Compound, Space group, System, Method, Remark, Result, experiment
α-Y₂NCl₃, -, "S(Cl) center (3-fold site), site fraction 1/12", r2SCAN, -, net spin magnetic moment per cell 1 Bohr magnetons; maximum spin magnetic moment on a single atom 0.709 Bohr magnetons, -
trigonal TiTaC(112̄0) slab, P3m1, 7.6 Å slab, PBEsol, -, density of states N(E) averaged over approximately E_F ± 0.2 eV 0.763 states/eV per atom, -
orthorhombic FeCo₄Pt₅, Pmmm, -, PET-OMat-S (machine-learned potential), -, average volume per atom 13.6 Å³ per atom, -
Ni₂AgIn₂, -, "slab model of the (0001) surface, with a thickness of about 10 Å, orientation given in the ordered crystal's own axes", HSE06, -, density of states N(E) averaged over approximately E_F ± 0.2 eV 0.413 states/eV per atom, -
trigonal AuIn₂, P31m, "Pd(Au) center (site 1 of 2), site fraction 1/9", PBEsol, -, substitutional energy -0.61 eV, -
SrCa2V2O8, C2/m, -, HSE06, -, average volume per atom 13.4 Å³ per atom, -
tetragonal TaCoAl₂, P4/mmm, "v(Co)× center, relative to the pure elements, supercell of 32 atoms", PBEsol, -, defect formation energy 1.06 eV, -
tetragonal LaScZn₂, P4/mmm, "Znᵢ× center, relative to the pure elements, supercell of 32 atoms", LDA, doubtful: it includes the strain energy of another functional's geometry, defect formation energy 0.97 eV, -
FeB, Cmcm, -, mBEEF, -, density of states N(E) averaged over approximately E_F ± 0.4 eV 0.483 states/eV per atom; spin polarization P close to the Fermi level -47.28 %; maximum spin magnetic moment on a single atom 1.967 Bohr magnetons, "FeB (Pnma): ordered moment 1.1 μB (for Fe, 4 K, magnetisation)"
Ga3AlAs2Sb2, Pm, "Zn substituting for Ga (site 3 of 3), 1 in 12", HSE06, doubtful: it includes the strain energy of another functional's geometry, substitutional energy 0.71 eV, -
orthorhombic TaWSe₃Te, Imm2, "Cuᵢ× center, relative to the pure elements, supercell of 24 atoms", PET-OMat-S (machine-learned potential), doubtful: it includes the strain energy of another functional's geometry, defect formation energy 0.54 eV, -
triclinic AsNbO₄, P1̄, "ultrathin sheet, 1-layer slab", HSE06+D3, -, E_vac − E_CBM 2.94 eV, -
tetragonal Pb₃SnSe₃Te(110) slab, P4mm, 15.7 Å slab, SOGGA, -, ionisation energy 4.13 eV, -
rhombohedral Mg₂RhBiO₆, R3, -, r2SCANh, doubtful, computed largest energy gap near the Fermi level 1.239 eV, -
hexagonal Sc₃CoIn₃Ge₂(101̄0) slab, P6̄2m, 12.1 Å slab, SevenNet-0 (machine-learned potential), -, E_surf 0.75 J/m², -
trigonal TaTi₂Sn₂Se₁₀, P3m1, "Se(Sn)× center (site 2 of 2), calculated in a cell of 45 atoms", r2SCAN+D3(BJ), -, average outward breathing displacement of the defect's nearest neighbours -0.040 angstrom; max. displacement of host atoms 0.046 angstrom, -